Computed values

| formula | symmetry | case | experimental value | theory | result |
|---|---|---|---|---|---|
| ordered Mg0.5Zn0.5Se | P3m1 | - | - | PET-MAD-S 1.6 (machine-learned potential) | wavenumber of the lowest-lying optical phonon at the Brillouin zone centre (negative if imaginary) 56.94 cm^-1 |
| B6Mo5 | Cmmm | - | - | PBEsol | wavenumber of the lowest-lying optical phonon at the Brillouin zone centre (negative if imaginary) 116.8 cm^-1 |
| α-tungsten disilicide | - | under uniaxial strain of -2.25% in the [100] direction | - | PET-OMAD-S (machine-learned potential) | wavenumber of the lowest-lying optical phonon at the Brillouin zone centre (negative if imaginary) 265.2 cm^-1 |
| AlBNP | P-6m2 | -0.75% biaxial strain in the (0001) plane | - | PET-OMat-S+D3(BJ) (machine-learned potential) | wavenumber of the lowest-lying optical phonon at the Brillouin zone centre (negative if imaginary) 49.12 cm^-1 |
| ordered Sc0.5In0.5N | R-3m | - | - | PBE | wavenumber of the lowest-lying optical phonon at the Brillouin zone centre (negative if imaginary) 97.06 cm^-1; ⟨ε_∞⟩ 9.971; zero-frequency electronic refractive index (directional average) 3.158 |
| NbSi | Cmmm | - | - | r2SCAN | wavenumber of the lowest-lying optical phonon at the Brillouin zone centre (negative if imaginary) -73.66 cm^-1 |
| Ge2Se3Sn | P3m1 | - | - | SevenNet-l3i5 (machine-learned potential) | wavenumber of the lowest-lying optical phonon at the Brillouin zone centre (negative if imaginary) 46.22 cm^-1 |
| arsenic pentafluoride | I4/m | - | - | PBE+D3(BJ) | wavenumber of the lowest-lying optical phonon at the Brillouin zone centre (negative if imaginary) -144.3 cm^-1; ⟨ε_∞⟩ 2.087; zero-frequency electronic refractive index (directional average) 1.445; optical birefringence (extraordinary minus ordinary) 0.093 |
| hcp Fe | P63/mmc | - | - | r2SCAN | wavenumber of the lowest-lying optical phonon at the Brillouin zone centre (negative if imaginary) 246.2 cm^-1 |
| KPZn | P6_3/mmc | under biaxial strain of +2% in the (0001) plane | - | r2SCAN | wavenumber of the lowest-lying optical phonon at the Brillouin zone centre (negative if imaginary) 60.41 cm^-1 |
| D022 TaAl3 | I4/mmm | -1% uniaxial strain along [110] | - | PET-OMat-S (machine-learned potential) | wavenumber of the lowest-lying optical phonon at the Brillouin zone centre (negative if imaginary) 166.5 cm^-1 |
| rhombohedral Sb2Se3 | R-3m | - | - | LDA | wavenumber of the lowest-lying optical phonon at the Brillouin zone centre (negative if imaginary) 57.52 cm^-1 |
| GePdRuSi | P4mm | - | - | MACE-MPA-0 (machine-learned potential) | wavenumber of the lowest-lying optical phonon at the Brillouin zone centre (negative if imaginary) -32.11 cm^-1 |
| calcium titanate | P4mm | - | CaTiO3 (Pnma): electronic permittivity = 5.7 (single crystal, infrared reflectivity fit); CaTiO3 (perovskite, orthorhombic, Pnma): refractive index = 2.38 (at 589 nm), size of the birefringence = 0.002 (single crystal, at 589 nm) | PBE | wavenumber of the lowest-lying optical phonon at the Brillouin zone centre (negative if imaginary) 139.5 cm^-1; ⟨ε_∞⟩ 4.816; zero-frequency electronic refractive index (directional average) 2.195; optical birefringence (extraordinary minus ordinary) -0.162 |
| ordered Hf0.5Zr0.5O2 | I4_1/a | under biaxial strain of +1.5% in the (001) plane | - | PBEsol | wavenumber of the lowest-lying optical phonon at the Brillouin zone centre (negative if imaginary) 61.09 cm^-1; ⟨ε_∞⟩ 5.386; zero-frequency electronic refractive index (directional average) 2.321; optical birefringence (extraordinary minus ordinary) -0.152 |
| 2H-SiC | P63mc | +3.38% shear strain between [0001] and [1-100] | unstrained SiC (2H, P63mc): electronic permittivity = 6.84 (along c), refractive index = 2.6686 (at 500 nm) | PBEsol | wavenumber of the lowest-lying optical phonon at the Brillouin zone centre (negative if imaginary) 253.2 cm^-1; ⟨ε_∞⟩ 7.146; zero-frequency electronic refractive index (directional average) 2.673 |